DFT results

According to PBEsol, Ni2PtF8 (C2/m) (remark: not the ground state) has a θ_D from the mean sound velocity of 336.9 K.
According to PBEsol, a Pt-for-Si substitution in chalcopyrite magnesium silicon arsenide (substituted fraction x = 1/16) has a substitution energy E_sub of 1.7 eV.
At the PBEsol level, a two-dimensional structure of Ta₂NiSe₆ (C2/m, #12) (1 ML) (remark: doubtful: it includes the strain energy of another functional's geometry) shows a formation energy of -0.6 eV atom⁻¹.
According to EV93, an In-for-Ir substitution (site 1 of 3) in NiIr₄La₂Ge₃ (P4̄m2, #115) (substituted fraction x = 1/12) has a near-Fermi-level density of states (DOS, window half-width ≈ 0.4 eV) of 0.724 states/eV per atom.
According to PET-OMAD-S (machine-learned potential), HfZr3Pt4Pd8 (I4/mmm) has an average volume per atom of 16 Å3/atom.
According to rMS-RPBEl, Zn substituting for Cu in Au5CuBi (P4/mmm) (1 in 4) has a near-Fermi-level density of states (DOS, window half-width ≈ 0.4 eV) of 0.363 states/eV per atom.
At the MACE-MPA-0+D3(BJ) (machine-learned potential) level, an Al-for-Se substitution in alpha-BiSeO₃Cl (substituted fraction x = 1/4) shows a substitution energy E_sub of -2.8 eV.
At the HISS level, IGZO (InGaZnO₄) (R3m, #160) shows a calculated largest eigenvalue gap in the neighborhood of the Fermi level of 4.123 eV and a calculated energy separation between the highest filled and lowest empty states of 4.123 eV. Measurements on InGaZnO4 (R-3m) find a band gap of 3.27 eV (powder, optical gap).
At the r2SCAN level, CuIn2Se3Cl (Cm) shows a formation energy of -0.7 eV atom⁻¹.
According to LDA, a Hg-for-Al substitution in Al₂Nb₂Hf (P4/mbm, #127) (substituted fraction x = 1/12) has a near-Fermi-level density of states (DOS, window half-width ≈ 0.4 eV) of 0.721 states/eV per atom.
According to rVV10, an Al-for-Hf substitution in 1T-hafnium ditelluride (substituted fraction x = 1/9) has a near-Fermi-level density of states (DOS, window half-width ≈ 0.4 eV) of 0.260 states/eV per atom.
At the TM level, NiCo₂FeSe₆ (R3, #146) shows a near-Fermi-level density of states (DOS, window half-width ≈ 0.4 eV) of 0.614 states/eV per atom.
At the optB88-vdW level, Nb substituting for V in Ba2VS4 (P21/m) (1 in 4) shows a near-Fermi-level density of states (DOS, window half-width ≈ 0.4 eV) of 0.351 states/eV per atom, a spin polarization near the Fermi level of 83.88 %, a cell spin magnetic moment of 3.988 μB and a maximum spin magnetic moment on a single atom of 1.462 μB.
At the MS-PBEl level, the (10-11) surface of CuAl4 (R-3m) (12.1 Å film) shows a near-Fermi-level density of states (DOS, window half-width ≈ 0.2 eV) of 0.335 states/eV per atom.
At the HSE06 level, a two-dimensional structure of aluminum chloride (AlCl₃) shows a calculated largest eigenvalue gap in the neighborhood of the Fermi level of 7.153 eV and a calculated energy separation between the highest filled and lowest empty states of 7.153 eV.
According to PBEsol, the (010) surface of CuBSe2 (Pna21) (7.3 Å film) has a conduction band minimum below the vacuum level of 3.7 eV.
According to r2SCAN, Cl substituting for Se in Sn3SeTe2 (P-3m1) (1 in 4) has an a of 4.460 Å, a cell length c of 10.76 Å, a mean dopant-site bond length (CN = 6) of 3.120 Å and a volume change per atom of 1.255 %.
At the HSE06 level, the GaIn₃Te₄ (112̄0) surface (R3̄m, #166) (10.7-Å-thick slab) (remark: doubtful: the smearing may have much effect on the result) shows a calculated band gap of 0.0 eV.
At the HSE06 level, K2MnGeF6 (R-3) shows a maximum spin magnetic moment on a single atom of 4.427 μB.
According to MACE-MPA-0 (machine-learned potential), Ga substituting for Al in In2AlN3 (P63mc) (1 in 8) has a substitution energy E_sub of 1.6 eV.
At the EV93 level, the Sn₃Ni₃Au (010) surface (Cm, #8) (10.0-Å-thick slab) shows a calculated band gap of 0.0 eV.
At the EV93 level, the (101) surface plane of YTOS (Y₂Ti₂O₅S₂) (I4/mmm, #139) (3.7-Å-thick slab) shows a conduction band minimum below the vacuum level of 3.7 eV.
At the PBEsol level, the (010) surface of Ni2VP3 (Pmc21) (8.6 Å film) shows a near-Fermi-level density of states (DOS, window half-width ≈ 0.2 eV) of 0.689 states/eV per atom, a spin polarization near the Fermi level of -12.46 % and a maximum spin magnetic moment on a single atom of 0.733 μB.
According to HSE06, a neutral C vacancy in Sc4CNO2 (I4/mmm) (40-atom cell, from the pure elements) (remark: doubtful: it includes the strain energy of another functional's geometry) has a formation enthalpy of 2.0 eV.
At the HSE06 level, the CuNiYSi₂ (100) surface (I4̄m2, #119) (5.9-Å-thick slab) shows a near-Fermi-level density of states (DOS, window half-width ≈ 0.2 eV) of 0.426 states/eV per atom.
According to r2SCAN, the (001) surface of Fe5C2 (C2/c) (7.3 Å film) (remark: doubtful) has a work function Φ of 4.3 eV.
According to PBEsol, NbSiSb (P4/nmm, #129) has an elastic stiffness constant C33 of 276.6 GPa, an elastic stiffness constant C44 of 114.8 GPa, a Poisson's ratio ν_H in the Hill approximation of 0.202, a longitudinal sound velocity v_l (polycrystalline) of 6.246 km s⁻¹, a transverse elastic wave velocity in the polycrystal of 3.816 km s⁻¹ and a θ_D from the mean sound velocity of 479.7 K.
According to r2SCAN, the V₂Ti₂C₃N (112̄0) surface (R3̄m, #166) (4.4-Å-thick slab) has a near-Fermi-level density of states (DOS, window half-width ≈ 0.2 eV) of 0.496 states/eV per atom.
At the r2SCAN level, a neutral Ti-site vacancy (next to 2 C and 4 N) in TiCrCN (P1̄, #2) (32-atom supercell) (remark: doubtful: the cells may differ in a second way, such as a distortion that only some of them made, so their differences needn't come from the stated change) shows a maximum spin magnetic moment on a single atom of 2.332 μB.
According to TM, a Sr-for-La substitution in Pt₂LaB (P3₂12, #153) (substituted fraction x = 1/9) (remark: doubtful: it includes the strain energy of another functional's geometry) has a substitution energy E_sub of 0.8 eV.
At the N12-SX level, gallium niobate (GaNbO₄) (I4̄, #82) shows a calculated largest eigenvalue gap in the neighborhood of the Fermi level of 6.908 eV and a calculated energy separation between the highest filled and lowest empty states of 6.908 eV.
At the HSE06+D3 level, a two-dimensional structure of Sn₃GeSSe₇ (Cm, #8) (N = 2 layers) shows a calculated band gap of 1.2 eV.